Calculated properties

| Formula | Symmetry | Theory | Result | experiment |
|---|---|---|---|---|
| KHI2 | I4/mcm | PBEsol | highest Γ-point phonon frequency of the simulation cell 895.8 1/cm | - |
| Y3InSc4Te4 (yttrium indium scandium telluride) | I4mm | PET-OMAD-S (machine-learned potential) | highest Γ-point phonon frequency of the simulation cell 273.0 1/cm | - |
| Mg3SOSe | Cc | PBEsol | highest Γ-point phonon frequency of the simulation cell 514.4 1/cm; mixing energy relative to Mg3S2Se and Mg3O2Se in the Cc structure 42.23 meV atom⁻¹ | - |
| β-MoO3 | P21/c | HISS | highest Γ-point phonon frequency of the simulation cell 1118 1/cm | - |
| BeGeAs2 | I-42d | r²SCAN | highest Γ-point phonon frequency of the simulation cell 542.5 1/cm | - |
| potassium lutetium sulfide (KLuS2) | P-3m1 | CAM-B3LYP | highest Γ-point phonon frequency of the simulation cell 288.3 1/cm | - |
| lithium manganese(III) oxide (LiMnO2) | P2/c | PBEsol | highest Γ-point phonon frequency of the simulation cell 645.1 1/cm; largest atomic spin magnetic moment 3.105 μB | LiMnO2 (Pmmn): ordered moment = 3.69 μB (for Mn, at 11 K, by neutron diffraction, on a powder) |
| intermetallic TiTaWAl | Imm2 | SevenNet-0 (machine-learned potential) | highest Γ-point phonon frequency of the simulation cell 258.9 1/cm | - |